DFT results

Measurements on WMoS2Se2 (alloy, P63/mmc) find an optical gap of 1.74 eV (nanostructure, UV-Vis absorbance). Calculations on WMoS2Se2 (P-6m2) with PBE0 yield a calculated bandgap of 1.63 eV. With r2SCAN meta-GGA, we obtain for Ga5N8Sc3 (P3m1, #156) a calculated E_g^dir of 2.482 eV. Calculations on NbS8Ta3 (Pmm2, #25) (+0.5% isotropic strain within the (010) plane) with PBE+D3(BJ) (remark: doubtful) yield a density of electronic states g(E) within roughly 0.4 eV on either side of the Fermi level of 0.628 states/eV per atom. Calculations on GaIn2O6Y (R3, #146) (at the lattice parameters of ScIn2GaO6) with GGA-PBEsol yield a hole effective mass (harmonic mean over directions) of 1.742 m_0. With optB88-vdW, we obtain for fluorite IrO2 (Fm-3m) a density of electronic states g(E) within roughly 0.2 eV on either side of the Fermi level of 0.464 states/eV per atom, a Fermi velocity averaged over the Fermi surface of 4.661 10⁵ m/s and an energy relative to the rutile phase of 364.9 meV atom⁻¹. Experiment gives CoPt (phase not stated) at ambient pressure a band gap of 0 eV (metallic, no gap). Calculations on Bh CoPt (P-6m2, #187) (at a pressure of 4 GPa) with vdW-DF-C09 yield a calculated bandgap of 0.00 eV. Calculations on FeCo3 (Pm-3m) with GGA-PBE yield a lowest optical phonon frequency at Γ (imaginary shown as negative) of 189.3 1/cm. With GGA-PBE, we obtain for As5Ga5InP (Cm, #8) (+3% isotropic strain within the (010) plane) a lattice parameter a of 15.63 angstrom, a lattice parameter b of 4.017 angstrom, a unit cell dimension c of 10.04 angstrom, a ρ of 4.760 g/cm^3, an avg. NN distance r_NN of 2.508 angstrom and a minimum first-shell distance around P of 2.446 angstrom.